Simulation summary

In the lab, Au2Ca (Imma) shows a volume of 21.88 Å³/atom (diffraction). Calculations on Au2Ca (I4/mmm) with r2SCAN meta-GGA yield a V/N of 21.4 Å^3/atom.

With r2SCAN+rVV10, we obtain for PtSeO3 (C2/m) a V/N of 14.6 Å^3/atom.

With r2SCAN meta-GGA, we obtain for ReHf2Li (Fm-3m) a V/N of 17.5 Å^3/atom.

Calculations on ZrHg3Cd5 (P31m) with r2SCAN+rVV10 yield a V/N of 21.6 Å^3/atom.